Simulation summary

MgRuGa, (100) film, about 10 Å thick (on the ordered crystal's own axes), with In for the outermost Ga by GGA-PBEsol => WF 4.17 eV
Ge₂Si₅ (Cm), neutral Ge vacancy defect (Vac_Ge) (site 1 of 4), 42-atom cell, Si-rich by r²SCAN => E_form 3.18 eV
TaRuFeAl (F-43m), Os substituting for Fe, 1 in 8 by r²SCAN => lattice parameter along the a axis 6.043 Å, average distance from the dopant site to its 8 nearest neighbors 2.649 Å, change in average atomic volume 1.008 %
D019 MoCo3 (P63/mmc) by r²SCAN => electronic density of states near the Fermi level (within about 0.4 eV) 0.712 states/eV per atom, spin polarization ratio near the Fermi energy 1.71 %, highest spin moment of any atom 0.817 μ_B
Rb₃TaS₂Se₂ (Fmm2), As-on-S substitution (As_S), 25% As by AM05 => net magnetic moment of the simulation cell (spin only) 1 μ_B, highest spin moment of any atom 0.292 μ_B
Mg₄ZnSn₃ (P4/mmm), (110) surface plane, 9.1 Å film by PET-OMAD-S (machine-learned potential) => γ_surf 0.56 J m⁻²
GeNO2 (Pm), neutral Ge vacancy (site 1 of 2), 32-atom cell by r2SCAN+D3(BJ) (remark: doubtful: the cell isn't fully relaxed) => net magnetic moment of the simulation cell (spin only) 4 μ_B, highest spin moment of any atom 0.904 μ_B
ordered Sn₀.₅Ge₀.₅Se₂ (P2/m), sheet, 1 layer by r2SCAN+D3(BJ) => electron affinity χ 5.58 eV
BaHfN₂ (P4/nmm), Ta-on-Hf substitution (Ta_Hf), 1 in 8 by r2SCAN+rVV10 => calculated largest eigenvalue gap in the neighborhood of the Fermi level 1.249 eV, calculated energy gap between occupied and unoccupied states 0.000 eV; vs experimental value: undoped BaHfN2 (P4/nmm): band gap 2.17 eV (polycrystal, optical absorption edge)
HfPtPd2 (P4/mmm), Cu substituting for Pd, 25% Cu by r²SCAN => electronic density of states near the Fermi level (within about 0.4 eV) 0.670 states/eV per atom
Mg2La (P63/mmc), neutral La-on-Mg antisite (site 2 of 2), 36-atom cell by N12-SX => electronic density of states near the Fermi level (within about 0.4 eV) 0.830 states/eV per atom
MgZr₂Rh (P4mm), neutral Rh vacancy defect (Vac_Rh), 32-atom cell by HSE => electronic density of states near the Fermi level (within about 0.4 eV) 0.461 states/eV per atom